Simulation summary

tetragonal Zn2Cu (P4/nmm, #129) ((001)-plane biaxial strain: -1.2%) was studied in PET-OMat-S (machine-learned potential), where its V/N equals 13.7 Å³ per atom.

Measurements on unstrained NiMoO4 (P2/c) find a highest zone-centre phonon of 852 cm⁻¹ (polycrystal, 295 K, Raman spectroscopy). Within HSE, wolframite-type nickel(II) molybdate (P2/c, #13) ((010)-plane biaxial strain: +1%) (remark: not the ground state; without LO-TO splitting) is found to have a highest optical phonon frequency at Γ of 890 1/cm.

Within PBE0, chalcopyrite CdGeP2 (I-42d) (+1% biaxial strain in the (001) plane, other dimensions held) (remark: without LO-TO splitting) is found to have a highest optical phonon frequency at Γ of 386 1/cm.

Within r²SCAN, rhombohedral PtCu3 (R-3m, #166) (same cell size and shape as PtNi3) is found to have an average nearest-neighbor distance of 2.502 Å and a ⟨dNN⟩ (Cu site, 12-fold coordination) of 2.568 Å.

Within HSE, rhombohedral Zn5S3SeTe (R3m, #160) is found to have a calculated bandgap of 1.18 eV.

Within r2SCAN0, orthorhombic KAgO2 (Pmmm, #47) is found to have a calculated lowest direct band-gap energy E_dir of 3.794 eV.

cubic Rb5Li3O4 (P-43m, #215) was studied in DFT-LDA (remark: doubtful: it includes the strain energy of another functional's geometry), where its formation energy referenced to the Fm-3m phases of Li2O and Rb2O equals 398.0 meV atom⁻¹.

Within GFN1-xTB (tight binding), trigonal In4P2AsSb (P3m1, #156) is found to have a V/N of 28.6 Å³ per atom.

tetragonal MgHgGe2As4 (I-4, #82) was studied in optB88-vdW, where its V/N equals 26.5 Å³ per atom.

cubic CuInSn (F-43m, #216) was studied in PET-OMAD-S (machine-learned potential), where its V/N equals 21.0 Å³ per atom.

Sn3Pb3S2Se4 (C2) (-1% biaxial strain in the (010) plane) was studied in r²SCAN (remark: without LO-TO splitting), where its highest optical phonon frequency at Γ equals 206 1/cm.

rhombohedral Ti2GaN (R-3m, #166) was studied in PET-OMat-S (machine-learned potential), where its C44 equals 79.91 GPa, its ν (Hill average) equals 0.257, its polycrystalline longitudinal sound velocity equals 6.686 km s⁻¹, its transverse elastic wave velocity in the polycrystal equals 3.825 km s⁻¹ and its Debye temperature from elastic constants equals 535.5 K.

Within HSE, cubic CrCu3 (Pm-3m, #221) (remark: not the ground state) is found to have a bulk modulus of 107 GPa.

VSe (P63/mmc) (+1% uniaxial strain along [0001]) was studied in r²SCAN (remark: not the ground state; without LO-TO splitting), where its highest optical phonon frequency at Γ equals 249 1/cm.

hexagonal Ti2Se (P6_3/mmc, #194) (same cell size and shape as Hf2Se) was studied in CHGNet 0.3.0 (machine-learned potential), where its lowest optical-branch frequency at the BZ center (negative for an imaginary mode) equals 23.65 1/cm.

tetragonal zirconium orthogermanate (I4_1md, #109) was studied in MS1, where its reciprocal of the direction-averaged inverse hole effective mass equals 1.787 mₑ.

cubic Mn6InGaC2 (Fm-3m, #225) (uniaxial [001] strain of +1%) was studied in PET-OMat-S (machine-learned potential), where its lowest optical-branch frequency at the BZ center (negative for an imaginary mode) equals 120.0 1/cm.

SrPbO3 (R-3) was studied in SevenNet-0 (machine-learned potential), where its Hill shear modulus equals 35.20 GPa, its E_Hill equals 93.87 GPa, its C11 equals 157.5 GPa, its C12 equals 87.16 GPa, its C13 equals 61.17 GPa and its C33 equals 124.9 GPa.

Within DD-RSH-CAM, monoclinic LaY2F3At6 (Cm, #8) is found to have a calculated lowest direct band-gap energy E_dir of 3.591 eV.

Within r²SCAN, orthorhombic ScInO3 (Pna2_1, #33) is found to have a me* of 0.38 mₑ.

Within PBEsol+D3(BJ), orthorhombic CsH2I (Pmmn, #59) is found to have a calculated lowest direct band-gap energy E_dir of 4.228 eV.

Within r²SCAN, cubic aluminium orthovanadate (F-43m, #216) is found to have a V/N of 20.9 Å³ per atom.

Within PET-OMAD-S (machine-learned potential), Mg4STe3 (R3m) is found to have a Hill shear modulus of 11.94 GPa, an E_Hill of 32.42 GPa, a C11 of 56.66 GPa, a C12 of 29.09 GPa, a C13 of 26.56 GPa and a C33 of 63.92 GPa.

tetragonal BaPdZn2Si (I4mm, #107) was studied in PET-OMat-S (machine-learned potential), where its V/N equals 21.3 Å³ per atom.